Computed values

Compound	Space group	Case	expt.	Functional	Volume [Å3/atom]
Fr2NaGaCl6	#225	-	-	DFT (r2SCAN)	28.5
SnBi2Se2Te2	#160	-1.6% biaxial strain in the (0001) plane	-	rVV10	32.2
CrAlH6	#148	-	-	HSE12s	8.5
Sr8RuIr3	Pm-3m	-1% uniaxial strain along [111]	-	DFT (r2SCAN)	31.3
TiAu2Cu	#123	-	-	DFT (PBEsol)	15.3
AgCuCdSnSeS3	#1	+3% biaxial strain in the (010) plane	-	PET-MAD-S 1.6 (machine-learned potential)	24.1
CoAuIn3	#156	at 3 GPa	-	optB86b-vdW	19.2
LiNbO3-type MgTiO3	R3c	-	MgTiO3 (R-3): volume = 10.25 Å³/atom (diffraction)	PET-OMat-S (machine-learned potential)	10.5
InTe (indium(II) telluride)	#160	-3% biaxial strain in the (0001) plane	unstrained InTe (Fm-3m): volume = 29.22 Å³/atom (diffraction)	HSE06+D3(BJ)	32.4
BaLa2TiO6	R3	-	-	MACE-MPA-0+D3(BJ) (machine-learned potential)	16.2
CaMgAsCl	#166	at 6 GPa	-	DFT (LDA)	20.7
Mn3WB8	#69	-	-	DFT (PBEsol)	7.8
MgHfAu2Si2	#187	-	-	DFT (PBEsol)	17.0
Ba2Ga2Al2Se3S5	#1	-	-	DFT (r2SCAN)	27.2
Cd3HgZn2Te6	#156	-	-	DFT (LDA)	30.6
Hf3TaN4	#187	-	-	hybrid DFT (HSE06)	11.3
TiTaCu	#129	at 6 GPa	-	DFT (r2SCAN)	14.9
Ca3SiS	#74	-	-	DFT (PBEsol)	27.4
GaSiP	#160	-	-	MACE-MPA-0 (machine-learned potential)	20.7
Sc2TeS	#194	-	-	WC	20.2
Ga2Al2Te3S3	Cm	-	-	rVV10	25.2
InAl5As3Sb3	#156	-	-	rev-vdW-DF2	27.5
Mg3TaN3	Cmcm	+2% biaxial strain in the (100) plane	-	DFT (r2SCAN)	13.4
ScHfRuCo	#216	-	-	DFT (PBEsol)	15.5
CsYIn2Br6	#146	-	-	DFT (PBEsol)	39.4
Cs2KRbAu4Se4	#44	+2% uniaxial strain along [100]	-	DFT (PBEsol)	33.8
Ga2GeTe4	#12	-	-	MACE-MPA-0 (machine-learned potential)	30.3
SrZrO3	R3c	-	SrZrO3 (Pnma): volume = 13.79 Å³/atom (diffraction)	DFT (LDA)	13.4
AlGa2PO7	#8	-	-	r2SCAN+D4	10.6
In2Ga2PNAs2	Pm	-	-	AM05	21.3
Sc2AsTe	P63/mmc	-3% biaxial strain in the (0001) plane	-	DFT (PBEsol)	21.2
LaInO3	P63/mmc	-3% uniaxial strain along [11-20]	unstrained LaInO3 (Pnma): volume = 13.97 Å³/atom (295 K, diffraction)	MACE-MPA-0+D3(BJ) (machine-learned potential)	15.7